First-principles data

AlGa3P3Sb (R3m) by HSE -> V/N 22 A^3/atom
Li2Na2S3Se5V4 (Cm) by HSE -> V/N 17 A^3/atom
AsCaPPd2 (I4mm) by PET-OMat-S (machine-learned potential) -> V/N 18 A^3/atom
ScTi3Co2Ni6 (Cm) by SevenNet-l3i5 (machine-learned potential) -> V/N 13 A^3/atom
CoNiPt2 (I4/mmm) by GGA-PBEsol -> V/N 13 A^3/atom
CTi3 (Immm) by PET-MAD-S 1.6 (machine-learned potential) -> V/N 15 A^3/atom
MgHgZn2Te4 (I-42m) by r²SCAN -> V/N 31 A^3/atom
BaGa2B2O7 (R32) by GGA-PBEsol -> V/N 16 A^3/atom; vs experiment: BaGa2B2O7 (Cmcm): volume = 12.36 Å³/atom (diffraction)